Calculated properties

| Formula | Space group | Case | observed | Theory | Remark | Result |
|---|---|---|---|---|---|---|
| wurtzite GaAs | P6$_{3}$mc | (11$\bar{2}$0) facet, 6.0 Å thin film | GaAs (F-43m): electron affinity = 4.07 eV (300 K) | PBE+D4 | - | EA 4.44 eV |
| rhombohedral RbCs$_{3}$O$_{2}$ | R$\bar{3}$m | - | - | DFT-PBEsol | - | CBM effective mass 0.35 m₀ |
| rhombohedral TiZrGe$_{2}$ | R$\bar{3}$m | - | - | DFT-PBE | - | cell parameter a 3.817 Å; cell parameter along the c axis 18.10 Å; crystal density 6.202 g/cc; average distance from each atom to its closest neighbor 2.642 Å; minimum distance between any two atoms 2.611 Å |
| TaNbS4 | P-6m2 | As substituting for S (next to 3 Ta), 1 in 16 | - | PBE+D3(BJ) | - | cell parameter a 3.307 Å; cell parameter along the c axis 11.43 Å; mean dopant-site bond length (CN = 3) 2.606 Å; ΔV/V (per-atom volumes) -1.102 % |
| orthorhombic Mn$_{2}$LiNaS$_{4}$ | Pmm2 | - | - | DFT-PBEsol | not the ground state | max. atomic spin moment m$_{s}$ 3.391 μ_B |
| monoclinic Ti$_{2}$SrBaO$_{6}$ | Cm | point defect Sn$_\text{Ti}$ (site 1 of 2), sublattice concentration 1/6 | - | AM05 | doubtful: it includes the strain energy of another functional's geometry | ΔE$_{sub}$ 5.37 eV |
| monoclinic AlGa$_{2}$Sc$_{3}$N$_{6}$ | Cm | point defect C$_\text{N}$ (site 4 of 6), sublattice concentration 1/18 | - | HSEsol | - | calculated largest energy gap near the Fermi level 1.728 eV; calculated electronic gap between occupied and empty levels 1.156 eV; total magnetic moment per cell 1 μ_B; max. atomic spin moment m$_{s}$ 0.393 μ_B |
| MgTa2O6 | P42/mnm | (100) surface, 4.7 Å film | - | DFT-PBEsol | - | EA 4.65 eV |
| monoclinic NbTaN$_{2}$ | Cm | - | - | LAK | - | density of states within about 0.4 eV of the Fermi energy 0.050 states/eV per atom |
| CsCrS2 | R-3m | (11-20) surface, 3.7 Å film | - | DFT-r2SCAN | - | work function φ 3.06 eV |
| monoclinic PdP$_{2}$ | C2/c | - | - | DFT-PBE | - | atomic volume 17.1 Å³/atom |
| monoclinic Pd$_{3}$NiPt$_{4}$Si$_{8}$ | Pm | - | - | AM05 | doubtful: it includes the strain energy of another functional's geometry | excess enthalpy over a mechanical mixture of Pm PtNiSi$_{2}$ and Pm PtPdSi$_{2}$ 2.234 meV per atom |
| monoclinic Bi$_{2}$As$_{2}$Se$_{3}$Te$_{3}$ | Cm | - | - | PBE+D3(BJ) | - | cell parameter a 7.088 Å; lattice constant b 4.089 Å; cell parameter along the c axis 19.12 Å; crystal density 7.171 g/cc; average distance from each atom to its closest neighbor 2.880 Å; average bond length from As to its 6 closest atoms 2.852 Å |
| Ga4Al3As7 | Cm | neutral Al vacancy (site 1 of 3), 42-atom cell | - | DFT-PBE | - | max. atomic spin moment m$_{s}$ 0.133 μ_B |
| orthorhombic AlGa$_{2}$AsSb$_{2}$ | Imm2 | (100) facet, 6.4 Å thin film | - | PBEsol+D3(BJ) | doubtful | work function φ 4.74 eV |
| tetragonal AlInSc$_{3}$N$_{5}$ | I4mm | (110) facet, 4.5 Å thin film | - | DFT-PBEsol | - | calculated smallest direct gap 0.687 eV |
| NiLaC$_{2}$ | - | slab model of the (010) surface, approximately 9 Å thick, indexed in the ordered unit cell, with Si on the outermost C sites | - | DFT-r2SCAN | - | net magnetization 0.10 μB/atom |
| α-SnSe | - | two-dimensional structure, 3L | SnSe (alpha phase, Pnma): band gap = 1.4 eV (few layers, film, 6 layers, 4.2 K, scanning tunneling spectroscopy) | GLLB-SC | - | calculated band gap 1.47 eV |
| diamond cubic Si | - | (110) facet, H-passivated thin film, t = 9.6 Å | - | HSE06@PBE | - | EA 3.38 eV |
| Si2SnGe | Pmm2 | neutral Si vacancy (next to 4 Ge), 24-atom cell, from the pure elements | - | PET-OMAD-S (machine-learned potential) | - | formation energy E$_{f}$ 2.43 eV |
| Ba3ZrSn2O9 | P-3m1 | - | - | DFT-PBEsol | - | cell parameter a 5.854 Å; cell parameter along the c axis 7.172 Å |
| B3 AlP | - | (110) facet, 5.8 Å thin film | - | DFT-PBEsol | - | surface energy γ 1.06 J/m^2 |
| hexagonal AlSrSi | P$\bar{6}$m2 | (11$\bar{2}$0) facet, 8.5 Å thin film | - | WC | doubtful: it includes the strain energy of another functional's geometry | surface energy γ 1.01 J/m^2 |
| Ge2S2TeSe | - | sheet | - | DFT (LDA) | - | density of states within about 0.4 eV of the Fermi energy 0.318 states/eV per atom |
| monoclinic Ni$_{3}$CuI$_{8}$ | C2/m | two-dimensional structure, 1L | - | r2SCAN+rVV10 | - | net magnetization 0.53 μB/atom |
| SnGeS2 | Cm | (010) surface, 7.8 Å film | - | HSE06@PBE | - | valence band maximum below the vacuum level 5.00 eV |
| LiI | - | slab model of the (001) surface, ~15 Å thick | - | HSE06@PBE | - | calculated band gap 5.20 eV |
| monoclinic In$_{2}$TeSe | Cm | - | - | MACE-MPA-0+D3(BJ) (machine-learned potential) | - | atomic volume 32.5 Å³/atom |
| Ga$_{4}$In$_{4}$SeS$_{3}$Te$_{4}$ | - | two-dimensional structure | - | HSE06@PBE | doubtful | valence band maximum below the vacuum level 5.77 eV |
| orthorhombic Ti$_{4}$MgCaO$_{8}$ | Amm2 | - | - | revPBE | - | calculated band gap 0.00 eV |
| monoclinic Sn$_{4}$CuAu$_{3}$ | C2/m | (100) facet, 11.0 Å thin film | - | MACE-MPA-0 (machine-learned potential) | - | surface energy γ 0.68 J/m^2 |
| 3C-AlN | - | (110) facet, 10.8 Å thin film | AlN (P63mc): electron affinity = 1.9 eV | HSE06@PBE | - | EA 2.59 eV |